1. Ba3AsN [P63/m]: HSE06 atomic volume 31.0 Å^3/atom
2. CsAg3S2 [R-3m]: HSEsol atomic volume 34.2 Å^3/atom; vs measured: CsAg3S2 (C2/m): volume = 24.09 Å³/atom (diffraction)
3. Na6AgCl8 [Fm-3m]: r²SCAN atomic volume 23.2 Å^3/atom
4. As8 Cr3 Mn5 [C2/m, #12]: r²SCAN atomic volume 17.3 Å^3/atom
5. Ba2 O6 Sr1 W1 [R-3, #148]: r²SCAN atomic volume 15.8 Å^3/atom
6. double perovskite barium yttrium ruthenate: r2SCAN+rVV10 atomic volume 14.4 Å^3/atom; vs measured: volume = 14.50 Å³/atom (diffraction)
7. RaBa3Ta2O9 [P-3m1]: HSE06 atomic volume 17.3 Å^3/atom
8. F4 Mn1 Na2 [Pbam, #55]: r²SCAN atomic volume 12.6 Å^3/atom
9. Br4 Cr1 Tl2 [P4/mmm, #123]: r²SCAN atomic volume 35.4 Å^3/atom
10. GeP (germanium phosphide) [R3m, #160]: r2SCAN+D4 atomic volume 20.3 Å^3/atom; vs measured: GeP (C2/m): volume = 20.75 Å³/atom (90 K, diffraction)
11. Cd1 O5 Sr2 Zr1 [Ima2, #46]: r²SCAN atomic volume 15.7 Å^3/atom
12. B6 Ta2 Y1 [P6/mmm, #191]: PBE atomic volume 10.0 Å^3/atom
13. Br1 K2 N3 [P4/mbm, #127]: r²SCAN atomic volume 21.4 Å^3/atom
14. Cr1 Li1 O4 Rb1 [P31c, #159]: PBE atomic volume 17.3 Å^3/atom; vs measured: Cr1 Li1 O4 Rb1 (P63): volume = 16.89 Å³/atom (diffraction)
15. Br1 Cl2 Cs1 Sr1 [Cmcm, #63]: r2SCAN+rVV10 atomic volume 34.5 Å^3/atom
16. Cs2AgNbS4 [Fddd]: r2SCAN+rVV10 atomic volume 31.7 Å^3/atom; vs measured: volume = 32.21 Å³/atom (diffraction)